{"compound": "InGa3N4", "space_group": "P63mc", "method": "HSE06@PBE", "calculated max. energy gap near EF [eV]": 2.341, "calculated HOMO-LUMO energy gap ΔEHL [eV]": 2.341, "measured": "InGa3N4 (alloy, P63mc): band gap 2.55 eV (film, 105 nm, 295 K, optical transmission)"}
{"compound": "Mg3Zn5O8", "space_group": "Amm2", "method": "HSE03", "calculated max. energy gap near EF [eV]": 2.996, "calculated HOMO-LUMO energy gap ΔEHL [eV]": 2.996}
{"compound": "HfSnSi2O8", "space_group": "I-4m2", "system": "neutral Si-on-Sn antisite, 48-atom cell", "method": "HSE06@PBE", "calculated max. energy gap near EF [eV]": 3.997, "calculated HOMO-LUMO energy gap ΔEHL [eV]": 3.997}
{"compound": "K2Ag2SiGeO6", "space_group": "C2", "system": "Ni substituting for Ag (site 2 of 2), 1 in 6", "method": "HSE06", "calculated max. energy gap near EF [eV]": 1.827, "calculated HOMO-LUMO energy gap ΔEHL [eV]": 1.827, "total magnetization of the cell [μB]": 1, "maximum atom-resolved spin moment [μB]": 0.914}